First-principles data

hafnium zirconium oxide (HfZrO4) (space group #12) by LAK → calculated bandgap 5.37 eV
Ga8P5As3 (space group Pm), +1.5% biaxial strain in the (100) plane, other dimensions held by HSE06@PBE → calculated bandgap 1.49 eV
InB3P4 (space group #215) by RPBE+D3 (remark: doubtful) → empirically predicted hardness HV 11.35 GPa, polycrystalline longitudinal sound velocity 7.608 km s⁻¹, polycrystalline transverse sound velocity 4.455 km s⁻¹, elastic-constant Debye temperature TD 598.1 K
Li5TaO5 (space group C2/m), +1.6% uniaxial strain along [100], other dimensions held by hybrid DFT (HSE06) → calculated bandgap 5.23 eV
D022 MoAl3 by DFT (r2SCAN) → near-Fermi-level density of states (DOS, window half-width ≈ 0.2 eV) 0.674 states/eV per atom, average Fermi velocity 3.579 10⁵ m/s
lithium barium vanadium fluoride (LiBaVF6) (space group #163) by DFT (r2SCAN) → largest single-site spin moment (m_max) 1.850 Bohr magnetons
Mg2Hg2TeSe3 (space group #160) by PET-OMat-S (machine-learned potential) → polycrystalline shear modulus in the Voigt-Reuss-Hill approximation 13.38 GPa, aggregate Young's modulus Y (VRH) 36.06 GPa, elastic constant C11 61.45 GPa, elastic constant C12 30.64 GPa, elastic constant C13 26.11 GPa, elastic constant C33 67.16 GPa
PtNi3Ti2Si2 (space group Pm) by SevenNet-l3i5 (machine-learned potential) (remark: without LO-TO splitting) → highest Γ-point phonon frequency 357 cm^-1
Al6NP3Sb2 (space group P3m1) by DFT (r2SCAN) → near-Fermi-level density of states (DOS, window half-width ≈ 0.4 eV) 0.075 states/eV per atom
wurtzite CdSe, under +2.25% shear between [11-20] and [1-100] by PET-OMat-S (machine-learned potential) → strain energy Es 0.702 meV per atom, shear stress 0.336 GPa
Ti-Sn compound Ti2Sn (space group #194), -1% biaxial strain parallel to (0001) by PET-OMat-S (machine-learned potential) → cell volume per atom 18.1 Å3/atom [measured: unstrained Ti2Sn (P63/mmc): volume 17.81 Å³/atom (diffraction)]
Ta2Nb2AsP3 (space group #5), uniaxial [100] strain of +1% by DFT (PBE) (remark: doubtful) → near-Fermi-level density of states (DOS, window half-width ≈ 0.2 eV) 0.104 states/eV per atom
Mo2SSe3, 2D slab, ε = +4% along the shortest lattice translation, zero transverse strain by DFT (PBE) → mean nearest-neighbor separation 2.479 Å, thickness between the outermost atoms 3.349 Å, shortest center-to-vertex distance in the S coordination polyhedron 2.407 Å, longest center-to-vertex distance in the S coordination polyhedron 2.444 Å
Mg-Al-Bi compound Mg14AlBi (space group #187) by DFT (PBE) → cell volume per atom 22.9 Å3/atom
β-Ge3N4 (space group #176) by optB86b-vdW (remark: doubtful: it includes the strain energy of another functional's geometry) → total energy with respect to the I-43d structure -38.78 meV per atom
SnGe3O8 (space group #71), uniaxial [010] strain of +2.4% by rigid-ion Morse (force field) → strain energy Es 6.740 meV per atom, longitudinal stress in uniaxial tension (+) or compression (−) 8.732 GPa
copper indium oxide (CuInO2) (space group #194), in the CuGaO2 lattice by hybrid DFT (HSE06) → calculated bandgap 2.38 eV
magnesium zinc oxide (MgZnO2) (space group #156), -1.5% biaxial strain parallel to (0001) by rigid-ion Morse (force field) → cell volume per atom 11.7 Å3/atom
In3AlPAs3 (space group #156) by PBE+D3 → cell volume per atom 26.9 Å3/atom
scandium indium nitride (Sc2InN3) (space group #164), uniaxial [0001] strain of -2% by DFT (r2SCAN) → calculated Eg (direct) 2.599 eV
aluminum gallium nitride (Al4GaN5) (space group #166) by PET-MAD-S 1.6 (machine-learned potential) → B0 242 GPa
HfZr2N3 (space group I4/mmm) by DFT (PBEsol) → theoretical density 9.570 g/cm^3, mean nearest-neighbor separation 2.240 Å
GeBiSbTe4, sheet, +1.2% biaxial strain in its plane by SevenNet-l3i5 (machine-learned potential) → strain energy Es 1.603 meV per atom, average in-plane stress σ2D (+ tensile, − compressive) 0.906 N/m
Bi4Se3Te3 (space group #6) by hybrid DFT (HSE06) → calculated Eg (direct) 1.201 eV
Cu2BrI (space group #160) by GFN1-xTB (tight binding) → elastic constant C13 36.72 GPa, elastic constant C33 76.75 GPa, elastic constant C44 12.28 GPa
GeSiO4 (space group #187) by hybrid DFT (HSE06) → calculated bandgap 6.21 eV
Al2NAs (space group P3m1) by PBE+D3(BJ) (remark: doubtful: the k-mesh, or the interpolation on it, may be too coarse) → near-Fermi-level density of states (DOS, window half-width ≈ 0.2 eV) 0.249 states/eV per atom
Al2B3N3P2 (space group #8), at 5 GPa by GLLB-SC (remark: doubtful) → directionally averaged hole effective mass (harmonic mean) 0.454 m_0
titanium tantalum oxide (TiTaO4) (space group #30), in the ScTaO4 lattice by hybrid DFT (HSE06) → magnetization M 0.17 μB per atom
titanium aluminum oxide (TiAlO3) (space group #161) by DFT (LDA) → near-Fermi-level density of states (DOS, window half-width ≈ 0.2 eV) 0.496 states/eV per atom, spin polarisation in the vicinity of the Fermi level 88.28 %, largest single-site spin moment (m_max) 0.665 Bohr magnetons
PbHfO2S (space group P4/mmm) by DFT (r2SCAN) (remark: doubtful) → directionally averaged hole effective mass (harmonic mean) 0.294 m_0
Zr2Ga6C (space group Fm-3m) by r2SCAN+SOC (remark: doubtful: it includes the strain energy of another functional's geometry) → formation energy per atom 0.11 eV/atom